Computed values

tetragonal CdTiO2Se (P4/mmm) by optB86b-vdW => volume 15.8 Å³/atom
monoclinic ordered Sn0.5Ge2.5N4 (Pm), -1.2% equibiaxial strain in (001) by DFT-PBEsol => volume 12.8 Å³/atom
orthorhombic SiC (Imm2) by DFT-PBE => volume 11.0 Å³/atom; vs experiment: SiC (R3m): volume 10.33 Å³/atom (diffraction)
Nb5MoN6 (P-6m2), +1.6% biaxial strain in the (0001) plane by rSCAN => volume 11.2 Å³/atom